Computed values

PBEsol gives hexagonal WSi2 [P6222] (-1.6% uniaxial strain along [1-100]) an atomic volume of 13 Å³ per atom. In the lab, unstrained WSi2 (I4/mmm) shows a volume of 13.48 Å³/atom (diffraction).
rev-vdW-DF2 gives Mg1 Pb1 Se2 [No. 59] an atomic volume of 29 Å³ per atom.
PBEsol predicts that Al6 Mo1 Nb1 [No. 123] has an atomic volume of 15 Å³ per atom.
r²SCAN+rVV10 predicts that Ge4 S1 Se3 [No. 6] has an atomic volume of 23 Å³ per atom.
MACE-MPA-0 (machine-learned potential) gives Mn4 Ni1 Pd1 [No. 38] an atomic volume of 12 Å³ per atom.
PET-OMat-S (machine-learned potential) gives C4 Mo1 Si1 Ti2 [No. 12] an atomic volume of 10 Å³ per atom.
r²SCAN gives Al2TaC2 [Immm] (at 1.5 GPa) an atomic volume of 12 Å³ per atom.
HSE06 predicts that As1 Ba2 Ge2 P3 [No. 5] (uniaxial [001] strain of -0.8%) has an atomic volume of 26 Å³ per atom.
r²SCAN predicts that C1 K1 N1 [No. 160] (at a pressure of 5 GPa) has an atomic volume of 16 Å³ per atom.
rev-vdW-DF2 predicts that Hf1 I2 O1 [No. 160] (at a pressure of 1 GPa) has an atomic volume of 23 Å³ per atom.
vdW-DF2 gives Ga1 Li1 S2 [No. 122] an atomic volume of 22 Å³ per atom. Experiment gives Ga1 Li1 S2 (Pna21) a volume of 20.01 Å³/atom (diffraction).
SevenNet-0+D3(BJ) (machine-learned potential) predicts that Na1 S2 Sc1 [No. 166] (uniaxial [11-20] strain of -1.5%) has an atomic volume of 19 Å³ per atom.
HSE06 gives MgPb3S4 [C2/m] (+2% biaxial strain in the (001) plane) an atomic volume of 25 Å³ per atom.
PBEsol gives Ba2 S6 Se1 Sn1 [No. 31] an atomic volume of 24 Å³ per atom.
PBEsol predicts that Al5 Mo1 Ni1 Ti1 [No. 25] has an atomic volume of 14 Å³ per atom.
PET-OMat-S (machine-learned potential) predicts that Mn4 Pt3 [No. 146] (remark: not the ground state) has an atomic volume of 14 Å³ per atom.
PBEsol gives LaPd2Al2 [P4/nmm] (+1.5% biaxial strain in the (001) plane) an atomic volume of 19 Å³ per atom.
r²SCAN predicts that Al9 Mo1 Ni1 Ta1 [No. 146] (at a pressure of 5 GPa) has an atomic volume of 14 Å³ per atom.
r²SCAN gives Bi1 Ca1 P1 Sr2 [No. 123] (at a pressure of 6 GPa) an atomic volume of 32 Å³ per atom.
LDA predicts that Ge3 Pb3 S2 Se4 [No. 164] has an atomic volume of 24 Å³ per atom.
r²SCAN predicts that Cu1 Pd1 Sn4 [No. 123] (uniaxial [001] strain of +1.5%) has an atomic volume of 22 Å³ per atom.
r²SCAN gives Al1 Au1 Mg2 Te4 [No. 121] an atomic volume of 32 Å³ per atom.
MACE-MPA-0 (machine-learned potential) gives Mo1 Ni1 Ti3 V3 [No. 148] an atomic volume of 14 Å³ per atom.
MACE-MPA-0+D3(BJ) (machine-learned potential) gives S [P3221] (at 1 GPa) an atomic volume of 24 Å³ per atom. Experimentally, S (Fddd) at ambient pressure has a volume of 25.32 Å³/atom (diffraction).